First-principles data

Crystal, Symmetry, Case, observed, Theory, Remark, Result
MgAlO(PO4), P21/c, -, MgAlO(PO4) (phase not stated): formation enthalpy -2405 kJ/mol, r²SCAN, -, ΔE_f -2.95 eV atom⁻¹
MgZn₂S₃, Cmc2₁, -, -, r²SCAN, no self-trapped carrier was found, E_ST (hole) 0.00 eV
CdZn₂Te₃, Cc, -, -, HSE, -, ΔE_f -0.60 eV atom⁻¹
cesium aluminate, Fd3̄m, -, -, r2SCAN+rVV10, -, "m*_DOS,e 0.35 m0; m*_DOS,h 10.14 m0; smallest splitting between the lowest and next conduction bands near the conduction band minimum 0.98 eV; electron effective mass in the lightest direction 0.36 m0; largest principal value of the conduction-band effective mass tensor 0.36 m0; energy of the lowest opposite-spin conduction state above the conduction band minimum 0.00 eV"
Ti2Nb3B6, Amm2, (001) surface, -, the study of adsorption in HSE06+D4 (starting from r2SCAN's structures), -, energy change on hydrogen adsorption using the HSE06 hybrid functional with Grimme's D4 dispersion -1.26 eV
calcium tungstate, P2/c, -, "CaWO4 (I41/a): Young's modulus 96 GPa; CaWO4 (tetragonal, I41/a): shear modulus 37.41 GPa (293 K, Hill average of measured adiabatic single-crystal elastic constants)", r2SCAN+U, -, modulus of elasticity in shear 37 GPa; Young's modulus 97 GPa
CuInSnS₄, P4₁22, (211) surface plane, -, r2SCAN+rVV10, -, surface energy per unit area 0.67 J m⁻²
KInTe₂, I4̄2d, -, KInTe2 (I4/mcm): volume 33.53 Å³/atom (diffraction), r2SCAN+rVV10, -, atomic volume 39.0 Å3/atom
Ag₂Bi₄Te₇, R3̄m, -, -, r2SCAN+rVV10, -, magnetic moment 0.00 μB per atom
RhZn₈Si₇Sb₁₆, I4̄, (001) surface plane, -, r²SCAN, -, surface energy per unit area 0.61 J m⁻²
ordered CuGa₀.₅Al₀.₅S₂, I4̄, -, -, r²SCAN, -, theoretical density 3.96 g/cm^3; E_compound − E_competing phases 1 meV atom⁻¹; atomization energy per atom 4.09 eV atom⁻¹
strontium dialuminate, C2/c, (100) surface plane, -, r2SCAN+rVV10, perhaps lowered by a distortion, surface energy per unit area 1.36 J m⁻²